Compound	Symmetry	System	Functional	Remark	Result	expt.
Ga2S3	I41md, tetragonal	-	r2SCAN	without LO-TO splitting	maximum zone-center phonon frequency (no LO-TO splitting) 405 cm^-1	Ga2S3 (Cc): highest zone-centre phonon 411 cm⁻¹ (powder, infrared spectroscopy)
HfSe3	P21/m	+1.5% shear strain between [100] and [010]	r2SCAN+D3(BJ)	-	average distance from each atom to its closest neighbor 2.531 Å; minimum distance from Hf to its nearest neighbors 2.706 Å; distance from hafnium to the furthest atom in its first coordination sphere 2.872 Å	-